Computed values

AM05 predicts that beta-MoSi2 (space group P6222) has an energy of formation of -0.64 eV/atom. As measured, MoSi2 (I4/mmm) has a formation enthalpy of -137.1 kJ/mol, or -0.4736 eV/atom (298 K, combustion calorimetry).